Calculated properties

Compound, Symmetry, System, experimental value, Method, Remark, Result
tetragonal La2GeSe, "P4/mmm, no. 123", -, -, r2SCAN+rVV10, -, ρ_calc 6.09 g/cc; energy relative to competing phases -4 meV per atom; cohesive energy 5.50 eV atom⁻¹; total DOS at the Fermi energy 0.23 per eV per atom
wurtzite GaN, "P6_3mc, no. 186", -, "band gap = 3.39 eV (2H, 300 K)", HSE06 with spin-orbit coupling, -, bandgap calculated using HSE06 with SOC 3.24 eV; HSE06 spin splitting at the valence band maximum 0.000 meV; linear spin-splitting coefficient at the valence band maximum (HSE06) 0.00 eV Å; relative weight of the Rashba component in the HSE06 valence-band-edge spin texture 0.00 %; CB-edge spin splitting Δc from HSE06 0.000 meV; HSE06 linear spin-splitting constant α_CBM 0.01 eV Å
tetragonal TaBO4, "I4_1/amd, no. 141", "(100) face, on: anion", -, r²SCAN, -, adsorption energy of atomic hydrogen on a surface anion 0.51 eV
tetragonal Zn2HfO4, "P4_122, no. 91", -, -, DD-r2SCANH with spin-orbit coupling, -, offset of the lowest direct gap above the band gap computed with DD-r²SCANH 0.00 eV
monoclinic LaY15Mo16O48, "Cm, no. 8", (10-1) face, -, r2SCAN+U, -, surface formation energy 1.69 J m⁻²
AcAlO3, Pm-3m, -, -, HSE, -, calculated band gap 5.60 eV
Zr3Zn3O, Fd-3m, (110) surface, -, GGA-PBEsol, -, surface formation energy 1.78 J m⁻²
rhombohedral Cr8WMo7F48, "R-3, no. 148", -, -, r2SCAN+U, -, ρ_calc 4.40 g/cc; energy relative to competing phases 0 meV per atom
Sc2Ir2Al, Immm, (001) surface, -, r²SCAN, "on (001), C next to Sc, H to Ir and Sc", r2SCAN CH4* dissociation barrier 1.01 eV; energy barrier for dissociating gaseous CH4 on the surface (r²SCAN) 0.836 eV; DFT-r2SCAN transition-state energy for bond cleavage in CH4 0.84 eV
cubic MnPtSb, "F-43m, no. 216", (100) face, -, r²SCAN, -, work function φ 4.60 eV
tetragonal NbNi4As2, "P4_2/mnm, no. 136", N_i defect, -, r²SCAN, -, binding energy Eb of one inserted N atom -0.96 eV; lattice volume expansion due to a single nitrogen interstitial 10.1 Å³; change in the cell's net magnetic moment due to a single nitrogen interstitial 0.00 μ_B
orthorhombic Fe5Pt6Ga, "Immm, no. 71", "neutral V_Fe defect, at the Fe-rich extreme", -, r²SCAN, -, formation energy E_f 1.02 eV
Cd4SiSe6, Cc, (11-2) surface, -, r2SCAN+rVV10, -, surface formation energy 0.51 J m⁻²
Ba2Mg(BO3)2, R-3m, (0001) surface, -, r²SCAN, -, ionization potential 3.59 eV
orthorhombic BiB3O6, "Pca2_1, no. 29", -, "BiB3O6 (monoclinic, C2): electronic permittivity = 3.3 (single crystal, along c, 300 K, polarized IR reflectivity)", r²SCAN, -, electronic part of the relative permittivity at the r²SCAN level 4.15
orthorhombic Ho6TlGa2, "Immm, no. 71", (031) face, -, r²SCAN, -, surface formation energy 1.26 J m⁻²
orthorhombic CsTeF5, "Pbcm, no. 57", -, "CsTeF5 (orthorhombic, Pnma): density = 4.12 g/cm³ (single crystal, measured density)", r2SCAN+rVV10, -, ρ_calc 4.46 g/cc; energy relative to competing phases 18 meV per atom; cohesive energy 3.71 eV atom⁻¹
monoclinic Cd2ZnTe3, "Cc, no. 9", -, -, G0W0 with spin-orbit coupling, -, calculated band gap 1.74 eV
Bi3Te2S2, R-3m, -, -, r2SCAN+rVV10, -, volume 30.0 Å^3/atom
monoclinic Sr2MgWO6, "C2/m, no. 12", -, -, r²SCAN, -, volume 12.4 Å^3/atom
rhombohedral K5Br4Cl, "R-3m, no. 166", -, -, r2SCAN+rVV10, -, modulus of rigidity 10 GPa; modulus of elasticity in tension 24 GPa
orthorhombic Ta3GaC, "Cmcm, no. 63", -, -, GGA-PBEsol, -, modulus of rigidity 108 GPa; modulus of elasticity in tension 281 GPa
triclinic La7PtNb24O72, "P1, no. 1", -, -, r²SCAN, -, heat of formation -3.01 eV atom⁻¹
rhombohedral HfTi2C2, "R-3m, no. 166", -, -, r²SCAN, -, ρ_calc 7.53 g/cc; energy relative to competing phases 71 meV per atom; cohesive energy 7.03 eV atom⁻¹; total DOS at the Fermi energy 0.55 per eV per atom